Calculated properties

Sc3YIn2N6 (C2/m); PET-OMAD-S (machine-learned potential) (remark: without LO-TO splitting); top zone-centre optical mode: 604 cm⁻¹
YCd (Pm-3m, #221); MACE-MPA-0 (machine-learned potential) (remark: without LO-TO splitting); top zone-centre optical mode: 115 cm⁻¹
Ca2CoO2Cl2 (I4/mmm); MACE-MPA-0 (machine-learned potential) (remark: without LO-TO splitting); top zone-centre optical mode: 530 cm⁻¹
Si3H, sheet, -2% biaxial strain in its plane; LDA (remark: without LO-TO splitting); top zone-centre optical mode: 2105 cm⁻¹
Sn3C5 (P-43m, #215); PET-OMAD-S (machine-learned potential) (remark: without LO-TO splitting); top zone-centre optical mode: 742 cm⁻¹
TiWAs2 (Imm2), -0.5% biaxial strain in the (010) plane; optB88-vdW (remark: without LO-TO splitting); top zone-centre optical mode: 318 cm⁻¹
CsCl-type cesium auride; PBE (remark: without LO-TO splitting); top zone-centre optical mode: 47 cm⁻¹
3R-molybdenum disulfide (R3m, #160), +2.25% (0001) biaxial strain; LDA (remark: without LO-TO splitting); top zone-centre optical mode: 459 cm⁻¹ [observed: unstrained MoS2 (P63/mmc): highest zone-centre phonon 470 cm⁻¹ (300 K, infrared reflectivity)]
Ge3Si (P-4m2), +2% uniaxial strain along [001], other dimensions held; PET-OMat-S (machine-learned potential) (remark: without LO-TO splitting); top zone-centre optical mode: 376 cm⁻¹
rock-salt barium telluride (Fm-3m, #225), uniaxial strain ε = +3.6% along [001]; PBEsol (remark: without LO-TO splitting); top zone-centre optical mode: 100 cm⁻¹
titanium monosilicide (Cmmm, #65), -0.5% (010) biaxial strain; PBEsol (remark: without LO-TO splitting); top zone-centre optical mode: 370 cm⁻¹
InAlO3 (R3c); PBEsol (remark: without LO-TO splitting); top zone-centre optical mode: 676 cm⁻¹